B3LYP gives tetragonal ErAu2 (I4/mmm) a unit cell dimension a of 3.768 Å and a unit-cell edge length c of 9.068 Å. Experimentally, ErAu2 (I4/mmm) has a = 3.665, c = 8.932 Å (CaC2 type). revPBE predicts that beta-Bi2Mo2O9 has a unit cell dimension a of 12.307 Å, a length of lattice vector b of 11.142 Å, a unit-cell edge length c of 17.489 Å and a crystallographic angle β of 134.79 degrees. DFT-HSE06 predicts that orthorhombic Zn2PN3 (Cmc21) has a unit cell dimension a of 9.355 Å, a length of lattice vector b of 5.460 Å and a unit-cell edge length c of 4.923 Å. In experiments on it, a = 9.418, b = 5.44, c = 4.948 Å (powder X-ray diffraction, on the paper's own axes). DFT (LDA) predicts that A15 Nb3Al (Pm-3n) has a unit cell dimension a of 5.106 Å. As measured, Nb3Al (Pm-3n) has a = 5.184 Å (Cr3Si type). DFT-PBEsol predicts that tetragonal NaBH4 (P42/nmc) has a unit cell dimension a of 4.269 Å and a unit-cell edge length c of 5.805 Å. Experimentally, it has a = 4.354, c = 5.907 Å (tetragonal, 78 K, body-centred cell, X-ray diffraction). r²SCAN+D3 predicts that hexagonal HoB2 (P6/mmm) has a unit cell dimension a of 3.266 Å and a unit-cell edge length c of 3.813 Å. As measured, it has a = 3.283, c = 3.815 Å (polycrystal, powder X-ray diffraction). AM05 gives spinel Sn3N4 (Fd-3m) a unit cell dimension a of 9.035 Å. Measurements on it find a = 9.037 Å (powder, neutron diffraction). r²SCAN+D3 gives γ-CuI a unit cell dimension a of 5.980 Å. In the lab, it shows a = 6.043 Å (sphalerite, 298 K).